Calculated properties

Task: estimate the DFT (r2SCAN) result for B2 YbIn.
Answer: bulk modulus 47 GPa

Q: What does DFT (r2SCAN) give for Tl2PtSe2 (Pbam)?
A: The bulk modulus is 40 GPa.

Task: estimate the DFT (r2SCAN) result for Hf₃Ir₃B₂As (P6̄, No. 174).
Answer: bulk modulus 234 GPa

In experiments on Lu2O3 (Ia-3), the bulk modulus is 161 GPa (powder, sonic resonance).
Q: What does DFT (PBE) give for Lu2O3 (Pmma)?
A: The bulk modulus is 144 GPa.

Q: What does DFT (r2SCAN) give for Pt₂CuZn (P4/mmm, No. 123)?
A: The bulk modulus is 205 GPa.

Q: What does DFT (r2SCAN) give for Fe₈Zn₂C (Cmmm, No. 65)?
A: The bulk modulus is 158 GPa.

Q: What does DFT (r2SCAN) give for Zn₃MnS₄ (P3m1, No. 156)?
A: The bulk modulus is 73 GPa.

Q: What does r2SCAN+rVV10 give for Ba₃(BO₃)As (P6₃/mmc, No. 194)?
A: The bulk modulus is 51 GPa.

Q: What does r2SCAN+rVV10 give for K2MgB7P9 (P1)?
A: The bulk modulus is 65 GPa.

Task: estimate the r2SCAN+rVV10 result for K₂HgIBr₃ (P2₁, No. 4).
Answer: bulk modulus 13 GPa

Task: estimate the DFT (r2SCAN) result for NpOS (P4/nmm, No. 129).
Answer: bulk modulus 137 GPa

Task: estimate the DFT (PBE) result for TmPt₃B (I4mm, No. 107).
Answer: bulk modulus 184 GPa

Task: estimate the r2SCAN+rVV10 result for RbV₂OTe₂ (P4/mmm, No. 123).
Answer: bulk modulus 50 GPa

Q: What does DFT (r2SCAN) give for W2MoN2 (R-3m)?
A: The bulk modulus is 369 GPa.

Q: What does DFT (r2SCAN) give for Ti₂SiB₂ (P6₃/mmc, No. 194)?
A: The bulk modulus is 190 GPa.

Task: estimate the DFT (r2SCAN) result for AmCrB₄ (Cmmm, No. 65).
Answer: bulk modulus 182 GPa

Q: What does DFT (r2SCAN) give for ThOs₂ (Fd3̄m, No. 227)?
A: The bulk modulus is 223 GPa.

Task: estimate the DFT (r2SCAN) result for TiIr₂Sn₂ (P3̄m1, No. 164).
Answer: bulk modulus 172 GPa

Q: What does DFT (r2SCAN) give for jacutingaite-type HgPd₂Se₃?
A: The bulk modulus is 59 GPa.

Task: estimate the DFT (r2SCAN) result for Eu2C6HS (P3m1).
Answer: bulk modulus 103 GPa

Task: estimate the DFT (r2SCAN) result for Re₃AsS₃ (R3̄, No. 148).
Answer: bulk modulus 61 GPa

Task: estimate the DFT (PBE) result for BaB₅C (P4mm, No. 99).
Answer: bulk modulus 168 GPa

Task: estimate the DFT (r2SCAN) result for EuBeSi (I4₁md, No. 109).
Answer: bulk modulus 68 GPa

Task: estimate the DFT (PBE) result for Ta2MoN3 (P63/mmc).
Answer: bulk modulus 338 GPa

Q: What does r2SCAN+rVV10 give for Tl₂CdBr₄ (P2₁, No. 4)?
A: The bulk modulus is 15 GPa.

Q: What does DFT (r2SCAN) give for AgAuIn₆Bi₂ (P4mm, No. 99)?
A: The bulk modulus is 37 GPa.

Q: What does DFT (r2SCAN) give for NiRhF₆ (R3̄, No. 148)?
A: The bulk modulus is 47 GPa.

Q: What does r2SCAN+rVV10 give for Al₂O₂ClF (Pmmn, No. 59)?
A: The bulk modulus is 68 GPa.

Q: What does DFT (r2SCAN) give for Cs₂HgSiF₆ (Fm3̄m, No. 225)?
A: The bulk modulus is 22 GPa.

Task: estimate the DFT (PBE) result for GdZn₃ (Pnma, No. 62).
Answer: bulk modulus 67 GPa

Q: What does DFT (r2SCAN) give for SrSn (Cmcm, No. 63)?
A: The bulk modulus is 36 GPa.

Q: What does DFT (r2SCAN) give for Sr₂ScP₂Cl (P3̄m1, No. 164) (ISPIN = 1)?
A: The bulk modulus is 50 GPa.